Simulation summary

MgZnHg2S4 (Cm) by PBEsol → calculated density 5.585 g/cc, avg. NN distance r$_{NN}$ 2.409 Å, lattice parameter a 13.31 Å, unit-cell edge length b 4.016 Å, lattice constant c 6.988 Å, cell angle beta (conventional cell) 99.86 degrees
Y2PdCd (P4/mmm) by PBEsol → heat of formation -0.6 eV per atom
SrV$_{2}$O$_{6}$ (strontium metavanadate) (#12) by rev-vdW-DF2 → cell volume per atom 13 Å^3/atom; vs expt.: SrV2O6 (Pnma): volume = 12.49 Å³/atom (diffraction)
ordered CdSn$_{0.5}$Ge$_{0.5}$P$_{2}$ (#82) by PBEsol → average electron effective mass 0.06 m₀